Simulation summary

formula	symmetry	case	method	remark	result	observed
Se5S	P1	-2% strain applied along the [001] axis	r²SCAN+D3(BJ)	doubtful	direction-averaged hole mass mh (harmonic mean) 0.403 m_e	-
monoclinic indium monoselenide	C2/m	-	WC	-	calculated lowest direct band-gap energy E_dir 0.994 eV	InSe (hexagonal layered): smallest direct gap = 1.4 eV
rock-salt zirconium nitride	-	+2% (001) biaxial strain	PET-OMAD-S (machine-learned potential)	-	energy difference ΔE with respect to the unstrained lattice 15.99 meV per atom; mean in-plane stress (negative in compression) 10.42 GPa	-
silica	Ima2	-2% strain applied along the [100] axis	PBEsol	-	average volume per atom 18.2 Å³/atom	unstrained SiO2 (P3221): volume = 12.54 Å³/atom (diffraction)